{"compound": "ScCu4In", "space_group": "F-43m", "system": "zinc replacing copper (Zn_Cu), 1/16 substitution", "method": "r²SCAN", "lattice constant a [Å]": 7.033, "mean distance from the doped site to its 6 nearest neighbours [Å]": 2.486, "change in volume per atom [%]": 0.782}
{"compound": "MgCd5S6", "space_group": "R3", "system": "antimony replacing sulfur (Sb_S) (site 4 of 4), 4.17% Sb doping", "method": "r²SCAN", "lattice constant a [Å]": 7.181, "lattice constant c [Å]": 20.38, "mean distance from the doped site to its 4 nearest neighbours [Å]": 2.759, "change in volume per atom [%]": 1.456}
{"compound": "VS", "space_group": "P-6m2", "system": "In substituting for V, 1 in 18", "method": "r²SCAN", "lattice constant a [Å]": 3.175, "lattice constant c [Å]": 3.107, "mean distance from the doped site to its 6 nearest neighbours [Å]": 2.542, "change in volume per atom [%]": 3.349}
{"compound": "Ta5Ga3", "space_group": "I4/mcm", "method": "r²SCAN", "lattice constant a [Å]": 10.21, "lattice constant c [Å]": 5.098, "density [g/cm³]": 13.94, "mean distance to the nearest neighbour [Å]": 2.666, "shortest distance between two atoms [Å]": 2.549, "measured": "a = 10.22, c = 5.112 Å (single crystal, 293 K, single-crystal X-ray diffraction)"}
{"compound": "KHfO3", "space_group": "C2/c", "method": "r²SCAN", "lattice constant a [Å]": 10.29, "lattice constant b [Å]": 11.47, "lattice constant c [Å]": 5.515, "density [g/cm³]": 5.425, "mean distance to the nearest neighbour [Å]": 2.042, "β of the conventional cell [°]": 92.68}
{"compound": "1T-TiSe2", "space_group": "P-3m1", "system": "Ge substituting for Ti, 1 in 9", "method": "r2SCAN+rVV10", "lattice constant a [Å]": 3.567, "lattice constant c [Å]": 6.042, "mean distance from the doped site to its 6 nearest neighbours [Å]": 2.563, "change in volume per atom [%]": 0.674}
{"compound": "tetragonal Rb2KInF6", "system": "germanium replacing indium (Ge_In), 1/4 substitution", "method": "r²SCAN", "lattice constant a [Å]": 6.333, "lattice constant c [Å]": 9.221, "mean distance from the doped site to its 6 nearest neighbours [Å]": 1.995, "change in volume per atom [%]": -0.959}
{"compound": "ordered In0.25Ga0.75N", "space_group": "P3m1", "system": "cadmium replacing gallium (Cd_Ga) (site 3 of 6), 1/18 substitution", "method": "r²SCAN", "lattice constant a [Å]": 3.282, "lattice constant c [Å]": 21.54, "mean distance from the doped site to its 4 nearest neighbours [Å]": 2.214, "change in volume per atom [%]": 1.444}
{"compound": "In3AlAs2Sb2", "space_group": "Pmm2", "method": "r²SCAN", "lattice constant a [Å]": 4.392, "lattice constant b [Å]": 4.418, "lattice constant c [Å]": 12.45}
{"compound": "InS", "space_group": "Pnnm", "system": "iodine replacing sulfur (I_S), 1/16 substitution", "method": "r²SCAN", "lattice constant a [Å]": 4.586, "lattice constant b [Å]": 10.93, "lattice constant c [Å]": 4.001, "mean distance from the doped site to its 3 nearest neighbours [Å]": 3.052, "change in volume per atom [%]": 0.986}
{"compound": "Nb4AlC2P", "space_group": "P-6m2", "system": "Si substituting for Al, 1 in 4", "method": "r²SCAN", "lattice constant a [Å]": 3.225, "lattice constant c [Å]": 12.51, "mean distance from the doped site to its 12 nearest neighbours [Å]": 3.013, "change in volume per atom [%]": -0.719}
{"compound": "monoclinic ZnAs2", "method": "r²SCAN", "lattice constant a [Å]": 9.260, "lattice constant b [Å]": 7.698, "lattice constant c [Å]": 8.023, "β of the conventional cell [°]": 102.5, "measured": "a = 9.287, b = 7.691, c = 8.01 Å (X-ray diffraction, on the paper's own axes)"}
{"compound": "Zn2TiO4", "space_group": "P4322", "method": "r²SCAN", "lattice constant a [Å]": 6.000, "lattice constant c [Å]": 8.379, "measured": "a = 5.993, c = 8.427 Å (powder)"}
{"compound": "Sr2PdTeO6", "space_group": "C2/m", "system": "lanthanum replacing strontium (La_Sr), 1/6 substitution", "method": "r²SCAN", "lattice constant a [Å]": 10.63, "lattice constant b [Å]": 5.457, "lattice constant c [Å]": 5.166, "mean distance from the doped site to its 8 nearest neighbours [Å]": 2.598, "change in volume per atom [%]": 1.037}
{"compound": "IrGe4", "space_group": "P3121", "system": "Sn substituting for Ge (site 2 of 3), 1 in 24", "method": "r²SCAN", "lattice constant a [Å]": 6.260, "lattice constant c [Å]": 7.839, "mean distance from the doped site to its 4 nearest neighbours [Å]": 2.688, "change in volume per atom [%]": 1.473}
{"compound": "Al2SSe2", "space_group": "Imm2", "method": "HSE06", "lattice constant a [Å]": 3.827, "lattice constant b [Å]": 11.41, "lattice constant c [Å]": 5.609, "density [g/cm³]": 3.309, "mean distance to the nearest neighbour [Å]": 2.280, "mean distance from S to its 2 nearest neighbours [Å]": 2.182}
{"compound": "CoSb2-type IrN2", "system": "niobium replacing iridium (Nb_Ir), 12.5% Nb doping", "method": "HSE06", "lattice constant a [Å]": 4.838, "lattice constant b [Å]": 4.902, "lattice constant c [Å]": 4.857, "mean distance from the doped site to its 6 nearest neighbours [Å]": 2.122, "change in volume per atom [%]": 1.821}
{"compound": "CrSnO2", "space_group": "P63/mmc", "method": "r²SCAN", "lattice constant a [Å]": 3.058, "lattice constant c [Å]": 13.10}
{"compound": "Y2Pt3PdGa2", "space_group": "P3m1", "method": "r²SCAN", "lattice constant a [Å]": 4.349, "lattice constant c [Å]": 9.106}
{"compound": "AgCNS", "space_group": "Pnnm", "method": "HSE06", "lattice constant a [Å]": 7.202, "lattice constant b [Å]": 11.48, "lattice constant c [Å]": 4.271, "measured": "a = 7.043, b = 11.219, c = 4.083 Å (diffraction, on the paper's own axes)"}
{"compound": "FrSbO3", "space_group": "R-3", "method": "PBEsol", "lattice constant a [Å]": 5.414, "lattice constant c [Å]": 27.19}
{"compound": "L12 Fe3Pt", "space_group": "Pm-3m", "system": "zinc replacing platinum (Zn_Pt), 11.1% Zn doping", "method": "PBEsol", "lattice constant a [Å]": 3.663, "mean distance from the doped site to its 12 nearest neighbours [Å]": 2.556, "change in volume per atom [%]": -0.809}
{"compound": "V2Sn2S5Se3", "space_group": "Pm", "method": "r2SCAN+D3(BJ)", "lattice constant a [Å]": 6.359, "lattice constant b [Å]": 3.512, "lattice constant c [Å]": 11.61}
{"compound": "Sr2IrZn7", "space_group": "P-4m2", "method": "r²SCAN", "lattice constant a [Å]": 4.164, "lattice constant c [Å]": 11.21}
{"compound": "chalcopyrite CuBSe2", "system": "iodine replacing selenium (I_Se), 1/16 substitution", "method": "r²SCAN", "lattice constant a [Å]": 5.309, "lattice constant c [Å]": 9.827, "mean distance from the doped site to its 2 nearest neighbours [Å]": 2.463, "change in volume per atom [%]": 2.358}
{"compound": "BaAg2BiP", "space_group": "P4/nmm", "system": "gold replacing silver (Au_Ag) (4-fold site), 1/16 substitution", "method": "r²SCAN", "lattice constant a [Å]": 4.686, "lattice constant c [Å]": 11.52, "mean distance from the doped site to its 4 nearest neighbours [Å]": 2.691, "change in volume per atom [%]": -0.061}
{"compound": "SrGe2O5", "space_group": "P-1", "method": "r²SCAN", "lattice constant a [Å]": 5.565, "lattice constant b [Å]": 5.632, "lattice constant c [Å]": 6.936}
{"compound": "GaAl3B2As6", "space_group": "P3m1", "system": "silicon replacing arsenic (Si_As) (site 3 of 6), 1/24 substitution", "method": "r²SCAN", "lattice constant a [Å]": 3.802, "lattice constant c [Å]": 18.94, "mean distance from the doped site to its 4 nearest neighbours [Å]": 2.388, "change in volume per atom [%]": -0.139}
{"compound": "Ti2Rh", "space_group": "I4/mmm", "system": "Li substituting for Rh, 1 in 9", "method": "r²SCAN", "lattice constant a [Å]": 3.049, "lattice constant c [Å]": 9.852, "mean distance from the doped site to its 8 nearest neighbours [Å]": 2.681, "change in volume per atom [%]": 0.374}
{"compound": "zinc blende GaSb", "system": "silver replacing gallium (Ag_Ga), 12.5% Ag doping", "method": "r²SCAN", "lattice constant a [Å]": 6.142, "mean distance from the doped site to its 4 nearest neighbours [Å]": 2.673, "change in volume per atom [%]": 0.507}
{"compound": "monazite-type LaVO4", "system": "tin replacing vanadium (Sn_V), 1/4 substitution", "method": "HSE06", "lattice constant a [Å]": 6.847, "lattice constant b [Å]": 7.315, "lattice constant c [Å]": 8.296, "mean distance from the doped site to its 4 nearest neighbours [Å]": 1.972, "change in volume per atom [%]": 2.976}
{"compound": "WReS3Se", "system": "ultrathin sheet", "method": "r²SCAN", "lattice constant a [Å]": 3.177, "lattice constant b [Å]": 5.624, "mean distance to the nearest neighbour [Å]": 2.406, "height between the outermost atoms [Å]": 3.262, "mean distance from Re to its 6 nearest neighbours [Å]": 2.436}